Calculated properties

Ba2As [R-3m] / r2SCAN+rVV10 / mean atomic volume 52 Å3/atom; vs experiment: Ba2As (I4/mmm): volume = 38.07 Å³/atom (diffraction)
HgPSeS<sub>2</sub> [P-1] / rev-vdW-DF2 / mean atomic volume 24 Å3/atom
Zr<sub>5</sub>Ga<sub>3</sub> [I4/mcm] / PBE / mean atomic volume 20 Å3/atom
TlAlTe2 [I-42d] / r2SCAN+rVV10 / mean atomic volume 34 Å3/atom
Zr<sub>2</sub>TiTe<sub>2</sub> [I4/mmm] / r2SCAN+D4 / mean atomic volume 25 Å3/atom
NaCa2N [R-3m] / r2SCAN / mean atomic volume 27 Å3/atom
Li<sub>2</sub>BaGe [Pmmn] / r2SCAN+rVV10 / mean atomic volume 25 Å3/atom
Zn<sub>3</sub>Te [P4/mmm] / r2SCAN+rVV10 / mean atomic volume 21 Å3/atom